Simulation summary

When tetragonal CuRh3Sr2Sb4 (space group P-4m2, tetragonal) is calculated with r2SCAN meta-GGA, the computed band gap with spin-orbit coupling is 0.00 eV. When orthorhombic Cu7Ni5 (space group Cmmm, orthorhombic) is calculated with r2SCAN meta-GGA, the electrons per atom (filled shells, Ni 3d) is 8.9, the band centre from the Fermi level (filled shells, Ni 3d) is -1.79 eV, the electrons per atom (filled shells, Cu 3d) is 9.8 and the band centre from the Fermi level (filled shells, Cu 3d) is -3.04 eV. We ran r2SCAN meta-GGA on K3IrO4 (space group I4/mmm) and found that its Curie Weiss temperature is 0.038 K. We ran HSE06 hybrid DFT on rhombohedral ZnCdSe2 (space group R3m, rhombohedral) and found that its computed band gap is 1.73 eV. Experimentally, ZnCdSe2 (alloy, F-43m) has a band gap of 2.1 eV (experimental value quoted from Adachi's 2009 compilation). We ran r2SCAN+U+rVV10 on trigonal Cr2KCl6 (space group P-31m, trigonal) and found that its electrons per atom (filled shells, K 3p) is 6.0, its band centre from the valence band top (filled shells, K 3p) is -13.73 eV, its electrons per atom (filled shells, Cr 3d) is 4.5, its band centre from the valence band top (filled shells, Cr 3d) is -3.41 eV, its electrons per atom (filled shells, Cl 3p) is 5.5 and its band centre from the valence band top (filled shells, Cl 3p) is -4.22 eV. When triclinic IrCuCa2O6 (space group P-1, triclinic) is calculated with r2SCAN meta-GGA, the nearest neighbours (Cu–O) is 1.90 Å, the nearest neighbours (Ir–O) is 1.92 Å and the nearest neighbours (Ca–O) is 2.30 Å. When monoclinic InCuSrS3 (space group P21/m, monoclinic) is calculated with r2SCAN shifted to the HSE06 gap, the refractive index at long wavelengths is 2.49, the electronic permittivity is 6.19, the refractive index at 589 nm is 2.70, the birefringence at long wavelengths is 0.165, the birefringence at 589 nm is 0.344 and the onset of direct absorption at 1 per μm is 2.10 eV. When Ca2SiN2 (space group Cmce) is calculated with r2SCAN meta-GGA, the nearest neighbours (Si–N) is 1.72 Å and the nearest neighbours (Ca–N) is 2.39 Å. When tetragonal ZnRhZr2 (space group P4/mmm, tetragonal) is calculated with r2SCAN meta-GGA, the nearest neighbours (Zr–Rh) is 2.84 Å and the nearest neighbours (Zr–Zn) is 2.88 Å. When HgMn3O7 (space group R-3) is calculated with r2SCAN+U, the effective density of valence states at 300 K is 9.1e+20 per cm³, the distance to the next valence band of its spin is 0.00 eV and the distance to the valence top of the other spin is 0.43 eV. When trigonal Ir2La3 (space group P-3m1, trigonal) is calculated with r2SCAN meta-GGA, the nearest neighbours (La–Ir) is 2.85 Å. When tetragonal IrCo2Nb2 (space group P4/mbm, tetragonal) is calculated with r2SCAN meta-GGA, the states at Fermi level with spin-orbit coupling is 0.43 per eV per atom and the cohesive energy with spin-orbit coupling is 5.93 eV/atom. When trigonal Ni2CdK3F9 (space group P-3m1, trigonal) is calculated with HSE06 hybrid DFT, the computed band gap is 5.92 eV. When trigonal Ga4Mn8CN3 (space group P-3m1, trigonal) is calculated with r2SCAN meta-GGA (remark: metallic, and in good metals electrons carry most of the heat), the bulk over shear modulus is 1.32, the longitudinal sound speed is 5.25 km/s, the transverse sound speed is 3.22 km/s, the mean sound speed is 3.56 km/s, the Debye temperature is 465 K and the minimum lattice thermal conductivity is 1.3 W/(m K). When La10Bi8O27 (space group P1) is calculated with r2SCAN shifted to the HSE06 gap, the computed onset above band gap is 1.05 eV, the onset of direct absorption at 10 per μm is 4.17 eV, the direct absorption at 589 nm is 0.00 per μm and the efficiency of an ideal solar cell 0.5 μm thick by direct absorption is 4.0 %. We ran r2SCAN meta-GGA on orthorhombic NiCoAs (space group Pnma, orthorhombic) and found that its interband ε2 (3 eV) is 13 and its interband ε2 (5 eV) is 8.3.